Simulation summary

GeAs2Te4 (space group R-3m), +2.4% biaxial strain in the (0001) plane, other dimensions held by DFT (LDA) (remark: without LO-TO splitting) → highest Γ-point phonon frequency 188 1/cm
Hf3TaCN3 (space group Pm-3m, cubic) by DFT-PBEsol (remark: without LO-TO splitting) → highest Γ-point phonon frequency 606 1/cm
NbAs (space group I4_1md, tetragonal), +2% biaxial strain in the (110) plane by DFT-r2SCAN (remark: without LO-TO splitting) → highest Γ-point phonon frequency 260 1/cm [expt.: unstrained NbAs (body-centred tetragonal, non-centrosymmetric (C4v), I41md): highest zone-centre phonon = 275 cm⁻¹ (single crystal, 300 K, Raman spectroscopy)]
wurtzite CdS (space group P63mc), -0.5% uniaxial strain along [1-100] by DFT-PBEsol (remark: without LO-TO splitting) → highest Γ-point phonon frequency 297 1/cm [expt.: CdS (F-43m): highest zone-centre phonon = 246 cm⁻¹ (film, 4.1 nm, 100 K, in situ resonant Raman)]
Mo6RuCu (space group Pm-3, cubic) by MACE-MPA-0 (machine-learned potential) (remark: without LO-TO splitting) → highest Γ-point phonon frequency 183 1/cm
CrVCoSi (space group F-43m, cubic) by DFT-r2SCAN (remark: without LO-TO splitting) → highest Γ-point phonon frequency 369 1/cm
Cu2TlAlS4 (space group I-42m, tetragonal) by DFT-r2SCAN (remark: without LO-TO splitting) → highest Γ-point phonon frequency 453 1/cm
ZrSiC2 (space group P3m1, trigonal) by DFT-PBEsol (remark: without LO-TO splitting) → highest Γ-point phonon frequency 766 1/cm
NaRuF6 (space group R-3) by AM05 (remark: without LO-TO splitting) → highest Γ-point phonon frequency 642 1/cm
Sr4Po3S (space group Pm-3m, cubic) by DFT-PBEsol (remark: without LO-TO splitting) → highest Γ-point phonon frequency 138 1/cm
CsRb2BiF6 (space group R3, rhombohedral) by DFT-PBEsol (remark: without LO-TO splitting) → highest Γ-point phonon frequency 416 1/cm
YZrIr2Al (space group I-4m2, tetragonal) by DFT-PBEsol (remark: without LO-TO splitting) → highest Γ-point phonon frequency 340 1/cm
CrB-type TaB, -0.8% biaxial strain in the (001) plane by MACE-MPA-0 (machine-learned potential) (remark: without LO-TO splitting) → highest Γ-point phonon frequency 583 1/cm
SrBiAsO6 (space group P312, trigonal), -1.2% biaxial strain in the (0001) plane by PET-OMAD-S (machine-learned potential) (remark: without LO-TO splitting) → highest Γ-point phonon frequency 640 1/cm
MgLaPt2P2 (space group P-3m1, trigonal), on the lattice of MgLaNi2P2 by DFT-HSE06 (remark: without LO-TO splitting) → highest Γ-point phonon frequency 376 1/cm
ordered Si0.5Ge0.5 (space group P-6m2, hexagonal), +1.2% shear strain between [0001] and [11-20] by DFT-PBEsol (remark: without LO-TO splitting) → highest Γ-point phonon frequency 461 1/cm [expt.: Si0.5Ge0.5 (diamond-type random alloy, Fd-3m): highest zone-centre phonon = 490 cm⁻¹ (film, 300 K, Raman scattering)]
Ba4Ir2Pt2C3N (space group Fmmm) by PET-OMat-S (machine-learned potential) (remark: without LO-TO splitting) → highest Γ-point phonon frequency 826 1/cm
ordered Cd0.25Hg0.25Zn0.5Se (space group Cm, monoclinic), +1% uniaxial strain along [100] by DFT-PBEsol (remark: without LO-TO splitting) → highest Γ-point phonon frequency 210 1/cm
InAl3P3As (space group P3m1) by HISS (remark: without LO-TO splitting) → highest Γ-point phonon frequency 473 1/cm
CuGaSTe (space group I2_12_12_1, orthorhombic) by DFT-r2SCAN (remark: without LO-TO splitting) → highest Γ-point phonon frequency 302 1/cm
PbSn2S2Se (space group Cmc2_1, orthorhombic) by DFT-PBEsol (remark: without LO-TO splitting) → highest Γ-point phonon frequency 189 1/cm
trigonal Se (space group P3_121, trigonal) by rVV10 (remark: doubtful: it relaxed to a cell whose proportions differ from the given one's by over 8%; without LO-TO splitting) → highest Γ-point phonon frequency 193 1/cm [expt.: highest zone-centre phonon = 237 cm⁻¹ (trigonal, A1 mode, Raman scattering)]
V2SiO5 (space group I4_1/amd, tetragonal), -3% uniaxial strain along [001] by DFT-PBEsol (remark: without LO-TO splitting) → highest Γ-point phonon frequency 967 1/cm
Pd3Ga2B (space group Pmm2, orthorhombic) by DFT-PBEsol (remark: without LO-TO splitting) → highest Γ-point phonon frequency 430 1/cm
KTlPb2Cl6 (space group R3) by DFT (LDA) (remark: doubtful: it relaxed to a cell whose proportions differ from the given one's by over 8%; without LO-TO splitting) → highest Γ-point phonon frequency 248 1/cm
La2Ni4ZnGe3 (space group P-4m2, tetragonal) by DFT-PBEsol (remark: without LO-TO splitting) → highest Γ-point phonon frequency 238 1/cm
RbIO3 (space group R3m, rhombohedral) by DFT-HSE06 (remark: without LO-TO splitting) → highest Γ-point phonon frequency 793 1/cm
Lu (space group P63/mmc), +1% biaxial strain in the (11-20) plane by DFT-HSE06 (remark: without LO-TO splitting) → highest Γ-point phonon frequency 119 1/cm
GaSiSb (space group P-3m1, trigonal) by DFT (LDA) (remark: without LO-TO splitting) → highest Γ-point phonon frequency 412 1/cm
RhNi3Al4 (space group Im-3m, cubic) by DFT-HSE06 (remark: without LO-TO splitting) → highest Γ-point phonon frequency 371 1/cm
Y2PdAl6 (space group P-3m1, trigonal) by DFT-PBEsol (remark: without LO-TO splitting) → highest Γ-point phonon frequency 329 1/cm
CuC2As3 (space group Cmcm) by r2SCAN+D3(BJ) (remark: without LO-TO splitting) → highest Γ-point phonon frequency 981 1/cm